DFT results

- ordered TiSi0.5Ge0.5 [C2/m, no. 12], (010) surface, thickness t = 9.1 Å: DFT-LDA work function 4.34 eV
- CsKGeF6 [P3m1, no. 156]: HSE06@PBE theoretical band gap 8.34 eV
- TaGa2Al [I-4m2, no. 119], (100) surface, thickness t = 3.8 Å: GGA-PBEsol work function 4.10 eV
- Hf4S4TeSe3, sheet: HSE06 hybrid DFT electron affinity 4.89 eV
- W2MoGeSi5 [Fmm2, no. 42], V_{Si}⁰ (next to 3 Ge, 3 Mo, 2 Si and 2 W), 27-atom supercell: GGA-PBEsol density of states within about 0.4 eV of the Fermi level 0.349 states/eV per atom
- ordered Mg0.25Cd0.25Zn0.5O [P3m1, no. 156], H_{i}⁰, 32-site supercell, all Δμ = 0 relative to the elemental phases: DFT-LDA defect formation energy -0.07 eV
- ordered Zr0.2Ti0.8N [C2/m, no. 12], Pb_{Ti} (site 2 of 2), site fraction 1/12: PET-OMat-S (machine-learned potential) substitution energy 8.06 eV
- gallium(II) selenide [P-6m2, no. 187], 2D sheet, 4 layers thick: optB86b-vdW electron affinity 4.31 eV; vs experiment: GaSe (phase not stated): electron affinity 3.35 eV
- Sn3Ge4C [P-43m]: GGA-PBE (remark: doubtful: it includes the strain energy of another functional's geometry) energy of mixing from Sn3C5 and Sn3Ge5 in the P-43m structure 146.3 meV/atom
- ordered Sn0.5Ge0.5Se2 [P2/m, no. 10], 2D sheet, layer number N = 1: DFT-LDA ionization energy 5.82 eV
- xenotime yttrium orthophosphate, (110) surface, thickness t = 4.9 Å: PBE0 electron affinity 2.06 eV
- BPS4 [I222], under +2.4% of biaxial strain in the (001) plane: rev-vdW-DF2 theoretical widest gap near the Fermi level 1.799 eV, theoretical gap between filled and empty levels 1.799 eV; vs experiment: unstrained BPS4 (alloy, Ibam): band gap 3.3 eV (UV-vis-NIR spectroscopy)
- Ga3Ge2 [R-3m, no. 166], V_{Ga}⁰ (next to 6 Ga and 6 Ge), 35-atom supercell: r2SCAN meta-GGA density of states within about 0.4 eV of the Fermi level 0.409 states/eV per atom
- RhCo, thin (001)-oriented layer, approximately 8 Å in thickness, {10-11}-oriented in the parent hexagonal frame, ruthenium in place of the outermost cobalt: GGA-PBEsol work function 5.21 eV
- Cs2CdSeSO6 [R3m, no. 160]: GGA-PBEsol static permittivity 8.4
- Hf3Ge3N8 [R3, no. 146], C_{N} (next to 3 Hf), with 12.5% carbon: GGA-PBEsol (remark: doubtful) net spin moment of the cell 0.480 μB, largest spin moment on one atom 0.131 μB
- Ga4PAs3 [R3m], under -0.5% of biaxial strain in the (0001) plane ({111} on the underlying cubic axes): DFT-LDA theoretical widest gap near the Fermi level 0.316 eV, theoretical gap between filled and empty levels 0.316 eV; vs experiment: Ga4PAs3 (alloy, F-43m): band gap 1.72 eV (film, photoluminescence)
- Sc8CuAg3Al4 [Pm-3m, no. 221]: LDA (VWN) (remark: doubtful: it includes the strain energy of another functional's geometry) energy of mixing from Sc2CuAl and Sc2AgAl in the Fm-3m structure -0.843 meV/atom
- SnPbSTe [R3m, no. 160]: DFT-LDA (remark: doubtful: it includes the strain energy of another functional's geometry) energy of formation -0.41 eV/atom
- Ba2PdO3 [Immm, no. 71], (100) surface, thickness t = 9.7 Å: r2SCAN meta-GGA surface energy 1.25 J/m2
- BN, C substituting for N in a sheet, 1 in 16: GGA-PBEsol electron affinity 4.97 eV
- C40 TaSi2 [P6222], (0001) surface, 8.8 Å film: GGA-PBE density of states within about 0.2 eV of the Fermi level 0.799 states/eV per atom
- Na2Zn2S3 [P2_1/c, no. 14]: GGA-PBEsol theoretical smallest direct gap 2.054 eV; vs experiment: Na2Zn2S3 (C2/c): band gap 3.6 eV (powder, diffuse reflectance)
- rutile ruthenium oxide, (001) surface, thickness t = 9.3 Å: GGA-PBEsol mean distance to the nearest neighbour 1.887 Å, distance between the film's outermost nuclei 7.583 Å, shortest distance between two atoms 1.821 Å